With PET-MAD-S 1.6 (machine-learned potential), we obtain for ordered Si0.5Ge0.5 [R3, no. 146] a bulk modulus B of 70 GPa.
Calculations on HfTa2C3 [P21/m, no. 11] with PBEsol yield a calculated Eg of 0.0 eV.
With PBE+D3(BJ), we obtain for Nb3Se2Te4 [P3m1, no. 156] a D(E) averaged from about 0.2 eV below to about 0.2 eV above EF of 0.681 states/eV per atom.
With PBE, we obtain for Li2TaNbO6 [R-3, no. 148] (under 6 GPa) a me* of 0.64 m_0.
Calculations on BeAl2CSi [P3m1, no. 156] (under 3 GPa) with PBE yield a volume of 14 Å³ per atom.
Calculations on lutetium (Lu) [P63/mmc, no. 194] with PBEsol yield a D(E) averaged from about 0.2 eV below to about 0.2 eV above EF of 1.633 states/eV per atom, an avg. Fermi velocity vF of 3.161 10⁵ m/s, a direction-averaged ωp of 4.408 eV, a basal-plane Drude plasma energy ħω_p of 3.734 eV, a ħω_p,c of 5.515 eV and a directionally averaged resistivity–mean free path product of 9.336 10⁻¹⁶ Ω m².
Calculations on O3-NaVS2 [R-3m] with PBEsol (remark: not the ground state) yield a calculated Eg of 0.0 eV.
With PBEsol, we obtain for ScPb2TaO6 [Pmm2, no. 25] (-2% (001) biaxial strain) an energy relative to the unstrained structure of 10.87 meV/atom and a mean biaxial stress (tension positive) of -6.304 GPa.
With r2SCAN, we obtain for B2 TiRu [Pm-3m] (+3% uniaxial strain along [001]) a lowest Γ-point phonon frequency excluding acoustic modes (imaginary reported as negative) of 216.9 1/cm.
With PBEsol, we obtain for magnesium thiochromite (MgCr2S4) [Fd-3m, no. 227] (constrained to the CdCr2S4 lattice) a magnetization M of 0.9 μB per atom.
Calculations on K2Na3Ag3Se4 [Cm, no. 8] (-1% (001) biaxial strain) with PBE yield a me* of 0.26 m_0.
In the lab, MnFe2Si (Fm-3m) shows a saturation moment per atom of 0.4625 μB (2 K, spontaneous magnetization). Calculations on MnFe2Si [Fm-3m, no. 225] with LDA yield a magnetization M of 0.7 μB per atom.
With HSE06@PBE, we obtain for ZrSi3O8 [P3] (+1.6% uniaxial strain along [0001]) a calculated lowest direct band-gap energy E_dir of 6.702 eV.
With LDA, we obtain for ordered PtGe0.25Si0.75 [Pm, no. 6] (-2.4% (100) biaxial strain) a volume of 15 Å³ per atom.
With GW (G0W0@PBE), we obtain for tetragonal lead titanate [P4mm, no. 99] a calculated Eg of 3.8 eV.
With PW91, we obtain for YInN2 [P4/mmm, no. 123] (+2% uniaxial strain parallel to [110]) (remark: doubtful) a D(E) averaged from about 0.2 eV below to about 0.2 eV above EF of 0.035 states/eV per atom.
Calculations on Al3As2Sb [P3m1, no. 156] with PET-MAD-S 1.6 (machine-learned potential) yield a volume of 25 Å³ per atom.
With PBE+D3(BJ)-ATM, we obtain for ordered Sc0.5In0.5N [P4/mmm, no. 123] (+3% uniaxial strain parallel to [001]) (remark: without LO-TO splitting) a top zone-centre optical mode of 461 1/cm.
Calculations on In3GaSe2S2 [R3m] with r²SCAN+D3(BJ) yield a lattice constant a of 3.869 Å, a lattice constant c of 49.23 Å, a density of 4.966 g/cm^3, an average nearest-neighbor distance of 2.540 Å, a smallest first-neighbour distance of gallium of 2.424 Å and a first-shell Ga bond distance (max.) of 2.621 Å.
With r²SCAN+D3(BJ), we obtain for AlNbAs2Br2 [P2/m, no. 10] a D(E) averaged from about 0.2 eV below to about 0.2 eV above EF of 0.452 states/eV per atom.
With PBE+D3(BJ), we obtain for ordered SnS1.75Se0.25 [Pm, no. 6] (+1.5% uniaxial strain parallel to [100]) an energy relative to the unstrained structure of 1.726 meV/atom and a uniaxial tensile stress (negative in compression) of 1.611 GPa.
With PBEsol, we obtain for TaTiSi4 [Amm2, no. 38] a D(E) averaged from about 0.2 eV below to about 0.2 eV above EF of 0.429 states/eV per atom.
With PET-OMat-S (machine-learned potential), we obtain for Na6SiS [P-6m2, no. 187] a C44 of 7.19 GPa.
With HSE06@PBE, we obtain for K2NiF4-type Sr2ZrO4 (under 4 GPa) a calculated lowest direct band-gap energy E_dir of 5.305 eV.
Calculations on hafnium germanate (HfGeO4) [P2/c, no. 13] with PBE (remark: doubtful) yield a me* of 0.83 m_0.
With PW91, we obtain for a 2D form of GeSSe a lowest Γ-point phonon frequency excluding acoustic modes (imaginary reported as negative) of 120.7 1/cm.
With MS2, we obtain for ordered Si0.5Ge0.5O2 [Pmn21, no. 31] a calculated Eg of 2.9 eV.
Calculations on TiNbO4 [I-4m2, no. 119] (+1.5% uniaxial strain parallel to [100]) with MACE-MPA-0 (machine-learned potential) yield an energy relative to the unstrained structure of 1.018 meV/atom and a uniaxial tensile stress (negative in compression) of 1.834 GPa.
With PBE, we obtain for Cd2ZnS3 [P3m1, no. 156] (constrained to the Cd2ZnSe3 lattice) a C33 of 67.14 GPa, a C44 of 17.53 GPa, a Poisson's ratio (Voigt–Reuss–Hill average) of 0.231, a polycrystalline P-wave velocity of 3.722 km/s, a polycrystalline shear wave velocity of 2.202 km/s and a Debye temperature from elastic constants of 240.0 K.
Calculations on NbP2 [I4/mmm] with MACE-MPA-0 (machine-learned potential) yield a heat of formation of -0.6 eV per atom.
In experiments on unstrained Zr3Ag (P4/mmm), the volume is 20.78 Å³/atom (diffraction). Calculations on Zr3Ag [Pm-3m, no. 221] (-1.5% (001) biaxial strain) with EAM (force field) yield a volume of 22 Å³ per atom.
With PBEsol, we obtain for Au3Ag3Sb2 [P-6m2, no. 187] a density of 12.78 g/cm^3, an average nearest-neighbor distance of 2.941 Å, a lattice constant a of 6.007 Å, a lattice constant c of 4.816 Å and an average distance from the Sb site to its 12 nearest neighbors of 2.999 Å.